ordered CaMg0.5Zn0.5AsCl in P21/m by HSE => formation energy -1.5 eV/atom
Cd2Sc2O5 in P-3m1 by r²SCAN => volume 13 Å³/atom
Co4Mg3Ge3 in Cm by r²SCAN (remark: the magnetic order is undecided) => magnetic moment 0.1 μB/atom
ScAlO3 perovskite in Pnma by HSE => computed band gap 6.6 eV
K3AlTa4Si2O17 in C2/m, compare: mixture by BEEF-vdW against the same mixture relaxed again => energy in BEEF-vdW above the mixture of its competing phases 110 meV per atom
As2Se3 in C2/m by r²SCAN => volume 26 Å³/atom [lab value: volume 23.13 Å³/atom (diffraction)]
Sc4BN5 in P21 by r²SCAN => volume 11 Å³/atom
W3Se2S12 in P1 by r2SCAN+D4 => volume 24 Å³/atom